Calculated properties

According to DFT-r2SCAN, ZrNi₂Zn₃ in Imm2 has a V/N of 14 Å3/atom.

According to PBE0, Na₂TiNbSi₂O₈(PO₄) in Cc has a V/N of 13 Å3/atom.

At the DFT-r2SCAN level, Ta₂Be in I4/mcm shows a V/N of 15 Å3/atom.

At the DFT-r2SCAN level, Nb₂N₃ in Pnma shows a V/N of 10 Å3/atom.

At the DFT-r2SCAN level, TiMnGa2 in P4/mmm shows a V/N of 15 Å3/atom.

At the r²SCAN+rVV10 level, Pd₃Pb₂S₂ in I2₁3 shows a V/N of 21 Å3/atom.

According to r²SCAN+rVV10, Cu₂HgSiTe₂Se₂ in Fmm2 has a V/N of 25 Å3/atom.

At the r²SCAN+rVV10 level, Dy₂MgTiO₆ in P2₁/c shows a V/N of 11 Å3/atom.

At the DFT-r2SCAN level, YIr₂B₂ in Fddd shows a V/N of 15 Å3/atom. In experiments on YIr2B2 (Fddd), the volume is 14.40 Å³/atom (diffraction).

At the r²SCAN+rVV10 level, SmBi₃S₆ in P2₁/m shows a V/N of 24 Å3/atom.

At the r²SCAN+rVV10 level, Fe₇Co in Im3̄m shows a V/N of 11 Å3/atom.

At the r²SCAN+U+rVV10 level, Ba₂TiOF₆ in C2/m shows a V/N of 15 Å3/atom. Experimentally, Ba2TiOF6 (Cc) has a volume of 15.49 Å³/atom (diffraction).

According to DFT-r2SCAN, TaCoGe in Pnma has a V/N of 14 Å3/atom.

According to DFT-r2SCAN, YRe₂ in P6₃/mmc has a V/N of 19 Å3/atom.

According to DFT-r2SCAN, HfTiN₂ in P6₃/mmc has a V/N of 11 Å3/atom.

According to r²SCAN+rVV10, SrSn₂O₃ in P2₁/c has a V/N of 20 Å3/atom.

According to DFT-r2SCAN, kesterite Cu₂BeSnS₄ has a V/N of 18 Å3/atom.

At the r²SCAN+rVV10 level, ScPtGe in Pnma shows a V/N of 17 Å3/atom.

At the DFT-r2SCAN level, SrPbO₂ in C2/c shows a V/N of 18 Å3/atom.

At the DFT-r2SCAN level, Hf₂ZrCo₉ in R3̄m shows a V/N of 13 Å3/atom.

At the DFT-r2SCAN level, YNiBC in P4/nmm shows a V/N of 12 Å3/atom.

According to DFT-r2SCAN, KCu₂Se₂ in I4/mmm has a V/N of 21 Å3/atom. In the lab, KCu2Se2 (Fmmm) shows a volume of 21.91 Å³/atom (diffraction).

At the DFT-r2SCAN level, SmNi2As2 in P4/nmm shows a V/N of 16 Å3/atom.

According to DFT-r2SCAN, SrPd₃O₄ in Pm3̄n has a V/N of 12 Å3/atom. Experiment gives it a volume of 12.36 Å³/atom (diffraction).

At the r²SCAN+rVV10 level, Ba₂RhCu in P6₃/mmc shows a V/N of 34 Å3/atom.

At the r²SCAN+rVV10 level, dimolybdenum trioxide in P4/mbm shows a V/N of 13 Å3/atom.

At the DFT-r2SCAN level, CaRh₄Ge₂ in P4₂/mnm shows a V/N of 16 Å3/atom.

According to DFT-r2SCAN, Hf6Sn2O in P4/mnc has a V/N of 19 Å3/atom.

According to r²SCAN+U, rock salt burnt lime has a V/N of 14 Å3/atom. As measured, it has a volume of 13.92 Å³/atom (298 K, diffraction).

According to optB88-vdW, germanium(IV) selenide in P3̄m1 has a V/N of 24 Å3/atom.

According to r²SCAN+rVV10, LN-type zinc tin trioxide has a V/N of 11 Å3/atom.

At the DFT-r2SCAN level, CaCe2N3 in C2/m shows a V/N of 16 Å3/atom.